Calculated properties

When AgInTe2 (space group I-42d) is calculated with DFT-HSE06, the computed minimum direct band gap is 0.99 eV and the computed electronic band gap Eg with SOC included is 0.76 eV. In experiments on AgInTe2 (I-42d), the smallest direct gap is 1.12 eV (300 K, absorption) and the band gap is 1.04 eV. When Sc3IrO7 (space group C2221) is calculated with DFT-r2SCAN, the computed minimum direct band gap is 0.44 eV. We ran DFT-HSE06 on columbite CaNb2O6 and found that its computed minimum direct band gap is 5.54 eV, its theoretical density is 4.71 g/cc and its energy relative to the most stable decomposition products is -34 meV/atom. Experimentally, it has a density of 4.72 g/cm³. When NiSnCl6 (space group P-31c) is calculated with DFT-HSE06, the computed minimum direct band gap is 4.13 eV and the computed electronic band gap Eg with SOC included is 4.12 eV. When Ca6Si2O (space group P21/c) is calculated with DFT-HSE06, the computed minimum direct band gap is 1.20 eV. We ran DFT-HSE06 on AlNbO4 (space group #109) and found that its computed minimum direct band gap is 3.66 eV. We ran DFT-HSE06 on Li4HfTe4 (space group #121) and found that its computed minimum direct band gap is 3.30 eV and its computed electronic band gap Eg with SOC included is 2.69 eV. When Mg(IO3)2 (space group #143) is calculated with DFT-HSE06, the computed minimum direct band gap is 5.09 eV. We ran DFT-HSE06 on ordered In0.25Al0.75As (space group #215) and found that its computed minimum direct band gap is 2.18 eV, its theoretical density is 4.26 g/cc and its energy relative to the most stable decomposition products is 12 meV/atom. When Tl2SrTe2 (space group R-3m) is calculated with DFT-HSE06, the computed minimum direct band gap is 1.97 eV and the computed electronic band gap Eg with SOC included is 1.28 eV. We ran DFT-HSE06 on InTaO3 (space group C2/m) and found that its computed minimum direct band gap is 2.56 eV, its computed electronic band gap Eg with SOC included is 2.49 eV, its theoretical density is 6.52 g/cc and its energy relative to the most stable decomposition products is 73 meV/atom. When Cu2CdGeTe2S2 (space group #5) is calculated with DFT-HSE06, the computed minimum direct band gap is 1.13 eV, the computed electronic band gap Eg with SOC included is 1.03 eV, the theoretical density is 5.42 g/cc and the energy relative to the most stable decomposition products is 30 meV/atom.